First-principles data

Formula & Symmetry & Case & Functional & Remark & Result & measured \\
\hline
TiZrMg₂N₄ & P2/m, no. 10 & Zr-site Ta, on 1 of 4 sublattice sites & r²SCAN & - & substitution energy 0.68 eV & - \\
SnPd₄Sr₂Sb₃ & P4̄m2, no. 115 & neutral Pd vacancy (site 1 of 3), supercell size: 30 atoms & HSE06 & - & density of states N(E) averaged over approximately E_F ± 0.4 eV 0.411 states/eV per atom & - \\
ordered Ga₀.₂₅Al₀.₇₅N & P1̄, no. 2 & neutral Al vacancy (site 2 of 3), supercell size: 32 atoms & MS0 & - & cell spin magnetic moment 3 μ_B; maximum spin magnetic moment on a single atom 0.368 μ_B & - \\
TiBaS₄ & C2/c, no. 15 & (110) facet, t_film = 12.7 Å & HSE06 & - & calculated electronic band gap 2.30 eV & - \\
ZnCd₅S₄Se₂ & Pmm2, no. 25 & neutral Zn-on-Cd antisite (next to 3 S and 1 Se), supercell size: 24 atoms, reference: pure elements & HSE06 & doubtful: it includes the strain energy of another functional's geometry & defect formation energy -0.28 eV & - \\
La₃Sb₂S & P3̄m1, no. 164 & neutral Sb self-interstitial, supercell size: 24 atoms, reference: pure elements & PET-OMAD-S (machine-learned potential) & - & defect formation energy 1.20 eV & - \\
Co2B & I4/mcm & - & MGGAC & - & density of states N(E) averaged over approximately E_F ± 0.4 eV 0.582 states/eV per atom; spin polarization P close to the Fermi level -59.86 %; maximum spin magnetic moment on a single atom 1.484 μ_B & ordered moment 0.81 μB (single crystal, for Co, magnetometry) \\
K2SiP2 & Ibam & - & PBEsol+D3(BJ) & - & formation energy from the elements -0.52 eV/atom & - \\